First-principles data

Within BLYP, La2AsBi [P4/mmm, #123] is found to have an atomic volume of 35.3 A^3/atom.

Within SevenNet-l3i5 (machine-learned potential), RhPdP [P4/nmm] is found to have an atomic volume of 14.7 A^3/atom.

Mo4AlGeC2 [P-6m2, #187] was studied in PET-OMat-S (machine-learned potential), where its atomic volume equals 13.4 A^3/atom.

Within PBEsol, Ru2Co3Si10 [R-3m, #166] (under 10 GPa) is found to have an atomic volume of 12.8 A^3/atom.

Sc3UCo6Ge2 [P3m1] (+1% biaxial strain in the (0001) plane) was studied in PBEsol+SOC, where its atomic volume equals 13.8 A^3/atom.

Ni3Sn4 [C2/m, #12] was studied in PBEsol, where its atomic volume equals 17.5 A^3/atom. In experiments on Ni3Sn4 (C2/m), the volume is 17.86 Å³/atom (diffraction).

Within MACE-MPA-0 (machine-learned potential), Pb2YSbO6 [Fm-3m] is found to have an atomic volume of 14.9 A^3/atom. In experiments on Pb2YSbO6 (C2/c), the volume is 14.33 Å³/atom (300 K, diffraction).

ScIn5B2N8 [P3m1, #156] was studied in PBEsol, where its atomic volume equals 13.1 A^3/atom.

Ba2Ag4InSi3 [P-4m2, #115] was studied in HISS, where its atomic volume equals 23.1 A^3/atom.

Within PET-OMat-S (machine-learned potential), Zr4FeNi [I422] is found to have an atomic volume of 18.6 A^3/atom.

Within PET-MAD-S 1.6+D3(BJ) (machine-learned potential), LiIBr2 [P6_3/mmc, #194] is found to have an atomic volume of 29.9 A^3/atom.

Within HSE06, Ti3Mo4 [I4/mmm, #139] ((001)-plane biaxial strain: +0.8%) is found to have an atomic volume of 16.0 A^3/atom.

Within r2SCAN, Cu3In2Sb [Amm2, #38] is found to have an atomic volume of 18.8 A^3/atom.

Within PBEsol, ScInGaAlAs4 [Pm, #6] (under 0.5 GPa) is found to have an atomic volume of 25.2 A^3/atom.

AuBe5-type UNi5 ((001)-plane biaxial strain: +2%) was studied in GAM, where its atomic volume equals 13.5 A^3/atom.

Ag2CdSiS2Se2 [C2, #5] was studied in PET-OMat-S (machine-learned potential), where its atomic volume equals 24.5 A^3/atom.

Within r2SCAN, Ag3BiTe4 [C2/m, #12] is found to have an atomic volume of 27.9 A^3/atom.

Within optPBE-vdW, PtNi2Ge4 [R-3m, #166] is found to have an atomic volume of 16.1 A^3/atom.

α-BeI2 [Ibam] was studied in rev-vdW-DF2, where its atomic volume equals 33.6 A^3/atom. Experimentally, BeI2 (Ibam) has a volume of 34.29 Å³/atom (diffraction).

Co6LiZnGa4 [I4/mmm, #139] ((100)-plane biaxial strain: +0.5%) was studied in SevenNet-l3i5 (machine-learned potential), where its atomic volume equals 11.9 A^3/atom.

Within GFN1-xTB (tight binding), SnSi5Ge6 [P3m1, #156] is found to have an atomic volume of 23.7 A^3/atom.

Within MACE-MPA-0+D3(BJ) (machine-learned potential), Y2S2Se [C2/m] is found to have an atomic volume of 26.1 A^3/atom.

Within PBEsol, VMo3B4 [Cmc21] (Cmc21 order with 50% unlike pairs) is found to have an atomic volume of 9.9 A^3/atom.

Within PET-OMAD-S (machine-learned potential), AgAuZnSiS4 [I-4] (+2% biaxial strain in the (001) plane) is found to have an atomic volume of 20.4 A^3/atom.

Within PET-OMAD-S (machine-learned potential), scheelite SrWO4 [I41/a] is found to have an atomic volume of 14.4 A^3/atom.

Mn2N [P6_3/mmc, #194] was studied in PET-OMat-S (machine-learned potential), where its atomic volume equals 8.8 A^3/atom.

Within vdW-DF2, MgLaYAl [P4/nmm, #129] is found to have an atomic volume of 28.5 A^3/atom.

PbScAuSe3 [P2_1/m, #11] was studied in PBEsol, where its atomic volume equals 23.1 A^3/atom.

Within r2SCAN, Ga3AlPAs3 [P3m1, #156] is found to have an atomic volume of 22.2 A^3/atom.

Within PET-OMAD-S (machine-learned potential), Mg3In2Si3 [Immm, #71] is found to have an atomic volume of 19.4 A^3/atom.

ZnIn2GeO6 [P-3m1, #164] was studied in SevenNet-l3i5+D3(BJ) (machine-learned potential), where its atomic volume equals 13.1 A^3/atom.

Within BLYP, In4Al2Sb3As3 [P-4m2, #115] is found to have an atomic volume of 33.0 A^3/atom.